Crystal	Symmetry	Case	Method	Remark	Result	experiment
Cr2W6V3	-	(110) film, thickness ≈ 8 Å, indices referred to the ordered cell	GGA-PBEsol	-	work function 4.65 eV	-
hexagonal dinickel germanide	P6_3/mmc	substitutional Au impurity at the Ni site (Au_Ni) (14-fold site), 1-in-24 replacement	MS-B86bl	-	density of states within about 0.4 eV of the Fermi level 0.557 states/eV per atom	-
cubic CrLaF6	Fm-3m	(001) slab, 4.2 Å thick	HSE	-	mean distance to the nearest neighbour 1.960 Å; distance between the film's outermost nuclei 3.651 Å; shortest distance between two atoms 1.825 Å	-
cubic PbRhMo6	Pm-3	-	r²SCAN	-	volume 16.2 Å³/atom	-
hexagonal Zn3Mn2MgSe6	P-62m	-	BLYP	-	magnetic moment 0.83 μB/atom	-
monoclinic Co4Ru3NiSi3Ge	Pm	-	PET-OMat-S (machine-learned potential)	doubtful: the cell and its end members may not have kept one structure	energy of mixing from Ru4Co4Si3Ge and Ni4Co4Si3Ge in the Pm structure 5.715 meV/atom	-
rhombohedral NbSrO3	R-3c	(11-20) slab, 5.7 Å thick	GGA-PBEsol	-	density of states within about 0.2 eV of the Fermi level 0.522 states/eV per atom	-
Cr2O3	Immm	-	SOGGA	not the ground state	volume 10.1 Å³/atom	Cr2O3 (R-3c): volume = 9.62 Å³/atom (diffraction)
cubic GaTi3C	Pm-3m	neutral C vacancy defect (Vac_C), supercell of 40 atoms	r²SCAN	-	density of states within about 0.4 eV of the Fermi level 0.718 states/eV per atom	-
monoclinic CoPTe	P2_1/c	-	PET-OMat-S (machine-learned potential)	without LO-TO splitting	highest zone-center phonon 374 cm-1	-
monoclinic Ni3Nb2	C2/m	-	TM	-	calculated band gap 0.00 eV	-
orthorhombic WMnAl2O8	Cmmm	-	HISS	-	calculated widest gap near the Fermi level 2.603 eV; calculated gap between filled and empty levels 2.603 eV; largest spin moment on one atom 2.760 μB	-
hexagonal Sn6Nb6Sr	P6/mmm	neutral Sr on the Sn site (Sr_Sn) (site 3 of 3), 26 atoms per supercell, pure elements as reference	rSCAN	doubtful: it includes the strain energy of another functional's geometry	formation energy 1.11 eV	-
rhombohedral BeCsBr3	R3m	neutral Cs vacancy defect (Vac_Cs), 35 atoms per supercell, pure elements as reference	N12	doubtful: it includes the strain energy of another functional's geometry	formation energy 4.66 eV	-
tetragonal ZnCoY2	P4/mmm	(110) slab, 7.2 Å thick	HSE	doubtful	work function 3.40 eV	-
monoclinic AgRbS3	C2/c	(001) slab, 10.5 Å thick	LDA	-	ionization potential 4.55 eV	-